When c-Hf3N4 is calculated with r2SCAN, the bulk modulus is 217 GPa. Experiment gives Hf3N4 (I-43d) a bulk modulus of 227 GPa (powder, compression measurements).
We ran r2SCAN+rVV10 on ZnGaIO6 (space group P321) and found that its cell volume per atom is 10.5 A^3/atom.
We ran B3LYP on Sn16PtCa15O48 (space group P1) and found that its theoretical E_gap with SO coupling is 2.80 eV, its volumetric mass density is 5.26 g/cc and its E_hull (compound itself excluded from the hull) is 26 meV/atom.
We ran HSE06 on orthorhombic CoNdO3 (remark: 4f levels left out) and found that its theoretical lowest direct bandgap is 2.91 eV.
We ran r2SCAN on the (101) surface of TaCoB3 (space group Cmcm) (no spin) and found that its surface energy σ is 2.41 J m-2.
We ran r2SCAN on CoFeSi2 (space group P2_1) and found that its volumetric mass density is 6.63 g/cc, its E_hull (compound itself excluded from the hull) is -10 meV/atom, its cohesive energy is 5.08 eV per atom and its density of states at the Fermi level is 0.15 per eV per atom.
We ran RPBE on the (001) surface of K2OsO4 (space group I4/mmm) (remark: on (001), next to K and O) and found that its dissociative adsorption barrier of gas-phase H2 (RPBE) is 1.36 eV and its DFT-RPBE transition state energy for dissociative chemisorption of H2 is 1.36 eV.
We ran r2SCAN on Ni5Nb (space group F-43m) and found that its square root of the Fermi-surface average of v_F² is 2.69 10⁵ m/s, its a-axis plasma frequency is 3.12 eV, its plasma frequency along the b axis is 3.12 eV and its ω_p (E ∥ c) is 3.12 eV.